DFT results

## rhombohedral Sn4SSeTe2 [No. 166]
PBEsol results
cell volume per atom: 27.8 Å³ per atom

## Ta2O5 [Pmmn], +1.6% biaxial strain in the (100) plane
PET-OMAD-S (machine-learned potential) results
cell volume per atom: 14.0 Å³ per atom
observed: unstrained Ta2O5 (Pmmm): volume 12.73 Å³/atom (diffraction)

## cubic HfV3C4 [No. 221]
HSE06 results
cell volume per atom: 9.7 Å³ per atom

## monoclinic Si2C3 [No. 12]
MACE-MPA-0 (machine-learned potential) results
remark: doubtful: it relaxed to a cell whose proportions differ from the given one's by over 8%
cell volume per atom: 9.8 Å³ per atom

## tetragonal InGaAsSb [No. 99]
HSE06 results
cell volume per atom: 26.0 Å³ per atom

## cubic IrIn2 [No. 225]
r2SCAN results
cell volume per atom: 21.4 Å³ per atom

## KInC2O6 [R-3], +0.8% biaxial strain in the (0001) plane
PET-MAD-S 1.6 (machine-learned potential) results
cell volume per atom: 13.2 Å³ per atom

## NaSr2AcTe2Se2 [P2/m], +3% uniaxial strain along [010]
LAK results
cell volume per atom: 35.4 Å³ per atom

## cubic perovskite BaMoO3, +3.6% (001) biaxial strain
r2SCAN results
cell volume per atom: 13.8 Å³ per atom

## tetragonal TiZr5N6 [No. 123]
r2SCAN results
cell volume per atom: 11.7 Å³ per atom

## monoclinic Ti3Co6NiPt2 [No. 12]
MACE-MPA-0 (machine-learned potential) results
cell volume per atom: 12.6 Å³ per atom

## Cu2CdGeS2Se2 [C2]
r2SCAN results
cell volume per atom: 21.4 Å³ per atom

## chalcopyrite silver aluminum selenide, uniaxial strain ε = -1% along [100]
r2SCAN+D4 results
cell volume per atom: 24.3 Å³ per atom
observed: unstrained AgAlSe2 (I-42d): volume 23.83 Å³/atom (diffraction)

## trigonal zinc silicon nitride [No. 156], uniaxial strain ε = -0.75% along [11-20]
r2SCAN results
cell volume per atom: 10.4 Å³ per atom

## monoclinic Mg3ZnO2S2 [No. 5]
MACE-MPA-0 (machine-learned potential) results
cell volume per atom: 16.7 Å³ per atom

## tetragonal Nb8Ag [No. 139], +0.5% (001) biaxial strain
PBEsol results
cell volume per atom: 17.6 Å³ per atom